First-principles data

According to r²SCAN, K4Li3Tl2Ga3F18 (P-3m1) has a formation energy from the elements of -2.9 eV atom⁻¹.
At the r²SCAN level, Hf5Ge2Si3O20 (I-4) shows a formation energy from the elements of -3.2 eV atom⁻¹.
According to r²SCAN, Mn3AlC (Pm-3m, #221) has a formation energy from the elements of -0.2 eV atom⁻¹.
According to r2SCAN+rVV10, ordered RuTe0.5S1.5 (P21, #4) has a formation energy from the elements of -0.5 eV atom⁻¹.
According to r2SCAN0, CsAg7Bi8F32 (P4/mmm) has a formation energy from the elements of -2.2 eV atom⁻¹.
According to r²SCAN, Ba2ZrNbO6 (R-3, #148) has a formation energy from the elements of -3.3 eV atom⁻¹.
At the r²SCAN level, CrO2 (Pbca) shows a formation energy from the elements of -2.1 eV atom⁻¹. Experimentally, CrO2 (P42/mnm) has a formation enthalpy of -143 kcal/mol.
According to HSE06+D3, anti-CdCl2-type Cs2O (R-3m) has a formation energy from the elements of -1.1 eV atom⁻¹. As measured, it has a formation enthalpy of -345.9 kJ/mol (298 K, thermochemical tables).
According to r2SCAN+rVV10, CsW4Ni20Cu4Te4 (P4/mmm) has a formation energy from the elements of -0.1 eV atom⁻¹.
According to r²SCAN, Sc8Zr16AuC20SCl6 (P3m1, #156) has a formation energy from the elements of -1.2 eV atom⁻¹.
According to r²SCAN, YHf2ZrN4 (P21/m, #11) has a formation energy from the elements of -1.9 eV atom⁻¹.
At the r²SCAN level, RbGdHfO4 (P-421m) shows a formation energy from the elements of -3.3 eV atom⁻¹.
At the r²SCAN level, MnGa3Nb11WO36 (P1, #1) shows a formation energy from the elements of -2.6 eV atom⁻¹.
At the r²SCAN level, MgSn2F9 (P-1, #2) shows a formation energy from the elements of -3.0 eV atom⁻¹.
According to r²SCAN, KNaNi2Rh2AlSi3 (P4mm, #99) has a formation energy from the elements of -0.5 eV atom⁻¹.
According to r2SCAN+rVV10, KV2Mo2O8(AsO4) (P-1) has a formation energy from the elements of -2.2 eV atom⁻¹.
According to r2SCAN+rVV10, TiOF2·2H2O (P21, #4) has a formation energy from the elements of -2.0 eV atom⁻¹.
At the r²SCAN level, VRu3Ir2 (P-62m, #189) shows a formation energy from the elements of -0.2 eV atom⁻¹.
At the r²SCAN level, Cu2TiAl (Fm-3m, #225) shows a formation energy from the elements of -0.3 eV atom⁻¹.
According to r²SCAN, Nb5Ge3B (Pnma, #62) has a formation energy from the elements of -0.5 eV atom⁻¹.
At the r²SCAN level, CaRh3Ge2 (Imma, #74) shows a formation energy from the elements of -0.8 eV atom⁻¹.
According to r2SCAN+rVV10, WCl2F2 (Immm) has a formation energy from the elements of -1.9 eV atom⁻¹.
According to r2SCAN+rVV10, LiGeO2F (Pbca, #61) has a formation energy from the elements of -2.3 eV atom⁻¹.
According to r²SCAN, Zn2Ga2S5 (P1, #1) has a formation energy from the elements of -0.9 eV atom⁻¹.
At the r²SCAN level, Cs2Rb2Ge2Ta2Si2O15 (C2, #5) shows a formation energy from the elements of -2.6 eV atom⁻¹.
At the r²SCAN level, Sc4Hf3ZrFe16 (P-43m, #215) shows a formation energy from the elements of -0.2 eV atom⁻¹.
At the r²SCAN level, B6TeO12 (R-3, #148) shows a formation energy from the elements of -2.2 eV atom⁻¹.
At the r²SCAN level, Sr3Mg4ON4 (P2/m) shows a formation energy from the elements of -1.2 eV atom⁻¹.
According to r²SCAN, Hf10Sn2Sb6O (C2) (no spin) has a formation energy from the elements of -0.6 eV atom⁻¹.
According to PBEsol, PdSi9 (R-3m) has a formation energy from the elements of -0.1 eV atom⁻¹.
At the r2SCAN+rVV10 level, Sn7H (P-3m1, #164) shows a formation energy from the elements of 0.1 eV atom⁻¹.
According to r2SCAN+rVV10, rock-salt strontium sulfide has a formation energy from the elements of -2.5 eV atom⁻¹. Measurements on it find a formation enthalpy of -473 kJ/mol (298 K, thermochemical tables).